Computed values

## K2MoO4 in C2/m
DFT-HSE06 results
calculated minimum direct band gap: 6.02 eV

## trigonal MoSeS in P-3m1
DFT-HSE06 results
calculated minimum direct band gap: 2.03 eV
calculated band gap including spin-orbit coupling: 1.21 eV
experiment: MoSeS (P3m1): band gap 1.96 eV (film, 1 layer, 13 K, scanning tunnelling spectroscopy)

## H6Si2C2O3 in P321
DFT-HSE06 results
calculated minimum direct band gap: 6.70 eV

## trigonal HfMgBr6 in P-31c
DFT-HSE06 results
calculated minimum direct band gap: 4.34 eV

## monoclinic Sr3Ge2Sb4 in Cc
r²SCANh results
calculated minimum direct band gap: 0.94 eV
calculated density: 5.00 g/cm³
energy relative to the most stable decomposition products: 34 meV/atom

## monoclinic Be2Mg4CaSr2N6 in Cm
HSEsol results
calculated minimum direct band gap: 2.84 eV
calculated band gap including spin-orbit coupling: 2.77 eV
calculated density: 3.36 g/cm³
energy relative to the most stable decomposition products: 137 meV/atom

## In3TaTe4 in Pnma
DFT-HSE06 results
calculated minimum direct band gap: 1.41 eV

## monoclinic Ga2Cu2Te3Se in C2
DFT-HSE06 results
calculated minimum direct band gap: 1.32 eV
calculated band gap including spin-orbit coupling: 1.13 eV

## orthorhombic ScLi2O2F in Pmmn
DFT-HSE06 results
calculated minimum direct band gap: 6.19 eV

## Cs3(PF6)Te in P4/mbm
DFT-HSE06 results
calculated minimum direct band gap: 2.44 eV

## triclinic VSi2O6 in P-1
DFT-HSE06 results
calculated minimum direct band gap: 2.90 eV

## beta-V2O5 in P21/m
DFT-HSE06 results
calculated minimum direct band gap: 3.21 eV
experiment: V2O5 (Pmmn): smallest direct gap 2.3 eV (powder, diffuse reflectance)

## monoclinic FeO in C2/m
DFT-r2SCAN results
calculated minimum direct band gap: 0.64 eV

## monoclinic Zr3Gd10Ca3S24 in P2/m
DFT-HSE06 results
calculated minimum direct band gap: 0.94 eV

## PtAs2 in Pa-3
DFT-HSE06 results
calculated minimum direct band gap: 1.44 eV
calculated band gap including spin-orbit coupling: 0.64 eV
experiment: band gap 0.55 eV

## TmCuO2 in P63/mmc
DFT-HSE06 results
remark: 4f levels left out
calculated minimum direct band gap: 4.07 eV